Compound  Space group  Case  Functional  Remark  Result  experiment
monoclinic LiCaCoF$_{6}$  Cc  -  r2SCAN  -  total magnetic moment per atom 0.44 μB/atom  -
tetragonal Mn$_{3}$IrP  P$\bar{4}$m2  -  r2SCAN  -  density of states N(E) averaged over approximately E$_{F}$ ± 0.4 eV 0.620 states/eV per atom; largest atomic spin magnetic moment 3.678 μB  -
orthorhombic Mg$_{6}$SiSnGe  Imm2  +1.6% isotropic strain within the (010) plane  PET-OMat-S (machine-learned potential)  -  strain energy 3.362 meV per atom; half-trace of the in-plane stress tensor (compression negative) 1.442 GPa  -
ZrGeSi4N8  Pm  -3.6% biaxial strain in the (001) plane, other dimensions held  GFN1-xTB (tight binding)  doubtful  directionally averaged hole effective mass (harmonic mean) 2.263 m_e  -
tetragonal ScInN$_{2}$  P4/mmm  -  MACE-MPA-0 (machine-learned potential)  without LO-TO splitting  highest Γ-point phonon frequency 467 cm-1  -
tetragonal MgGeO$_{3}$ (magnesium metagermanate)  P4mm  under an applied pressure of 1 GPa  r2SCAN  -  calculated VBM–CBM gap 1.99 eV  MgGeO3 (Pbca) at ambient pressure: optical gap 5.68 eV (polycrystal, 295 K, diffuse reflectance)
monoclinic Zr$_{6}$CN$_{5}$  C2/m  -  PET-MAD-S 1.6 (machine-learned potential)  -  average volume per atom 12.3 Å³ per atom  -
monoclinic TiSi$_{3}$O$_{8}$  C2  -  PBE  -  average volume per atom 16.0 Å³ per atom  -
tetragonal PbCaV$_{2}$O$_{6}$  P4/mmm  -  SevenNet-0 (machine-learned potential)  without LO-TO splitting  highest Γ-point phonon frequency 597 cm-1  -
tetragonal Co$_{4}$FePt$_{3}$  I4/mmm  +3% isotropic strain within the (001) plane  PBE  -  D(E$_{F}$) 1.189 states/eV per atom; spin polarization near E$_{F}$ -71.83 %; largest atomic spin magnetic moment 2.997 μB; half-trace of the in-plane stress tensor (compression negative) 6.436 GPa  -
rhombohedral PbSnI$_{6}$  R3  -  PBE+D3(BJ)  -  cell length a 7.557 angstrom; c-axis length 19.78 angstrom; ρ 5.537 g/cm^3; mean distance to the closest neighbouring atom 2.949 angstrom  -
cubic SnGe  F$\bar{4}$3m  -3% isotropic strain within the (001) plane  GFN1-xTB (tight binding)  -  lowest q = 0 optical phonon frequency ν$_{opt}$ (minus sign if imaginary) 234.6 cm-1  -
hexagonal Ni$_{2}$In  -  under an applied pressure of 6 GPa  LDA  -  density of states N(E) averaged over approximately E$_{F}$ ± 0.2 eV 0.655 states/eV per atom  -
orthorhombic AlGa$_{2}$PAs$_{2}$  Imm2  -  PET-OMAD-S (machine-learned potential)  -  formation energy per atom -0.38 eV/atom  -
orthorhombic SnAsGe$_{2}$  Pmm2  -  PBEsol  -  average volume per atom 20.8 Å³ per atom  -
Cd3SnS2Te2  P4/mmm  -  vdW-DF-cx  -  density of states N(E) averaged over approximately E$_{F}$ ± 0.2 eV 0.195 states/eV per atom  -
AlSb  F-43m  on the lattice of GaSb  PBE  -  polycrystalline shear modulus in the Voigt-Reuss-Hill approximation 28.87 GPa; Young's modulus (Voigt–Reuss–Hill average) 72.95 GPa; second-order elastic constant C$_{11}$ 78.35 GPa; second-order elastic constant C$_{12}$ 37.87 GPa; second-order elastic constant C$_{44}$ 36.63 GPa  unstrained AlSb (F-43m): shear modulus 33 GPa (polycrystal, 298 K); unstrained AlSb (ZnS type, F-43m): C11 89.4 GPa (single crystal, adiabatic), C12 44.2 GPa (single crystal, adiabatic); unstrained AlSb (sphalerite, F-43m): C44 41.55 GPa (300 K, ultrasonic wave propagation); unstrained AlSb (zincblende, F-43m): Young's modulus 79.4 GPa (isotropic polycrystal average)
orthorhombic In$_{4}$PAs$_{3}$  Pmm2  +2.4% isotropic strain within the (001) plane  GFN1-xTB (tight binding)  without LO-TO splitting  highest Γ-point phonon frequency 322 cm-1  -
rhombohedral YGaN$_{2}$  R$\bar{3}$m  -  PBEsol  -  electron band mass 0.40 m_e  -
ZrPtNi2Si4  Pm  -  WC  -  density of states N(E) averaged over approximately E$_{F}$ ± 0.2 eV 0.370 states/eV per atom  -
AuInSi  I4mm  -  PBEsol  -  density of states N(E) averaged over approximately E$_{F}$ ± 0.2 eV 0.418 states/eV per atom; average electron speed at the Fermi level 10.37 10⁵ m/s  -
monoclinic Sn$_{3}$GeSe$_{4}$  Pm  +0.5% isotropic strain within the (001) plane  optB88-vdW  -  directionally averaged hole effective mass (harmonic mean) 0.411 m_e; strain energy 0.352 meV per atom; half-trace of the in-plane stress tensor (compression negative) 0.384 GPa  -
Li2CoMnO4  P2/c  -  PBE+U  -  largest atomic spin magnetic moment 3.110 μB  -
Ta2MoSi6  C222  -  MACE-MPA-0 (machine-learned potential)  -  average volume per atom 14.1 Å³ per atom  -